Simulation summary

## ordered ZnS0.4Te0.6 in R3m
DFT-r2SCAN results
calculated VBM–CBM gap: 0.81 eV

## ordered Ca0.5Sr0.5TiO3 in P4/mmm, at 6 GPa
GLLB-SC results
calculated VBM–CBM gap: 4.05 eV

## SnGeBi2Te5 in R3m
DFT-HSE06 results
remark: doubtful: the gap is so narrow that the bands may be crossed or inverted
calculated VBM–CBM gap: 0.12 eV

## ordered ScHf2.5Zr0.5N in Amm2
DFT-PBE results
calculated VBM–CBM gap: 0.00 eV

## InHF2 in P4/mmm
DFT-PBEsol results
calculated VBM–CBM gap: 0.88 eV

## Pb2ScSbO6 in Imm2, -0.8% biaxial strain in the (100) plane
AM05 results
calculated VBM–CBM gap: 2.79 eV

## Sn6Cu5Au in C2/m
TPSS results
calculated VBM–CBM gap: 0.00 eV

## M'-yttrium orthotantalate in P2/c, +1% biaxial strain in the (100) plane
DFT-PBE results
calculated VBM–CBM gap: 4.09 eV
measured: YTaO4 (P2/c): optical gap 5.1 eV (at an unstated temperature, from absorption and luminescence, on a powder)

## gallium(II) selenide, 2D slab
HSE06@PBE results
calculated VBM–CBM gap: 2.61 eV

## SnSi2Ge3 in I-4m2, +3% biaxial strain in the (001) plane
WC results
calculated VBM–CBM gap: 0.00 eV

## Al5GaN6 in R3
DFT-PBEsol results
calculated VBM–CBM gap: 3.59 eV

## ordered Mg0.5Hg0.5I2 in P-4m2
PBE0 results
calculated VBM–CBM gap: 3.36 eV

## AlGaInP3 in Cm, -0.75% biaxial strain in the (100) plane
DFT-r2SCAN results
calculated VBM–CBM gap: 1.76 eV

## Hg3Cd2MgSe6 in P3m1
DFT-HSE06 results
calculated VBM–CBM gap: 0.67 eV

## Co3Mn3AsSbP in P-6
DFT-r2SCAN results
calculated VBM–CBM gap: 0.00 eV

## ordered Mo0.5W0.5Se2 in P-3m1
rev-vdW-DF2 results
calculated VBM–CBM gap: 0.86 eV
measured: Mo0.5W0.5Se2 (monolayer, P63/mmc): optical gap 1.65 eV (monolayer, 12 K, photoluminescence)

## Nb4BPTe2 in P-3m1, -1.5% biaxial strain in the (0001) plane
DFT-PBE results
calculated VBM–CBM gap: 0.00 eV

## HfPdSi in Pnma, at 10 GPa
DFT-HSE06 results
remark: doubtful: the step to a band edge, which was taken from another method's bands, may not hold here
calculated VBM–CBM gap: 0.00 eV

## σ-AlTa2 in P4_2/mnm, -1% uniaxial strain along [110]
DFT-PBEsol results
calculated VBM–CBM gap: 0.00 eV
measured: unstrained AlTa2 (P42/mnm): band gap 0 eV (metallic, no gap)

## ordered Sn0.5Si0.5O2 in Cmmm
GW (G₀W₀@PBE) results
calculated VBM–CBM gap: 4.14 eV

## CsNC in Amm2, on the lattice of CsNO
HSE03 results
calculated VBM–CBM gap: 5.10 eV

## Zr3Ti3C2N4 in Cm, +2% uniaxial strain along [010]
DFT-r2SCAN results
calculated VBM–CBM gap: 0.00 eV

## strontium lanthanum gallate in I4mm, -0.75% biaxial strain in the (110) plane
HSE06@PBE results
calculated VBM–CBM gap: 5.23 eV

## ordered Hf0.5Ti0.5O2 in Pmn2_1, at 20 GPa
HSEsol results
calculated VBM–CBM gap: 4.16 eV
measured: Hf0.5Ti0.5O2 (orthorhombic, Pbcn): optical gap 3.42 eV (film, annealed, indirect allowed transition, XPS Hf:Ti 0.38:0.62, optical absorption)

## ordered Sn0.6Ge0.4 in P4/mbm, +1% uniaxial strain along [110], other dimensions held
DFT-PBE results
calculated VBM–CBM gap: 0.00 eV

## GeSc2Se2Te2 in I-4m2, +1.6% biaxial strain in the (001) plane, other dimensions held
DFT-HSE06 results
remark: doubtful: the step to a band edge, which was taken from another method's bands, may not hold here
calculated VBM–CBM gap: 0.80 eV

## ZnMg2SSe2 in I-4m2
DFT-r2SCAN results
calculated VBM–CBM gap: 2.75 eV

## ordered CdS0.25Se0.75 in Cm
mBJ results
calculated VBM–CBM gap: 2.01 eV

## ordered PtNiGe0.5Si1.5 in Pm, +1.6% biaxial strain in the (001) plane
PBE+rVV10L results
calculated VBM–CBM gap: 0.00 eV

## PtCo2O4 in Imma
DFT-PBE results
remark: not the ground state
calculated VBM–CBM gap: 0.00 eV

## ordered Ga0.5Al0.5Sb in P3m1
GW (G₀W₀@PBE) results
calculated VBM–CBM gap: 0.64 eV

## TlI3 in I4/mmm
PBEsol+D3(BJ) results
calculated VBM–CBM gap: 0.00 eV